DFT results

MnMg3Te4 (space group P-4m2) by r2SCANh → calculated largest spacing between adjacent energy levels near the Fermi level 3.432 eV, calculated ε(lowest unoccupied) − ε(highest occupied) 3.432 eV, highest spin moment of any atom 4.405 μB
Zn2MgO3 (space group Cm) by GGA-PBE → calculated largest spacing between adjacent energy levels near the Fermi level 1.700 eV, calculated ε(lowest unoccupied) − ε(highest occupied) 1.700 eV [measured: Zn2MgO3 (alloy, P63mc): band gap 3.99 eV (film, optical transmission)]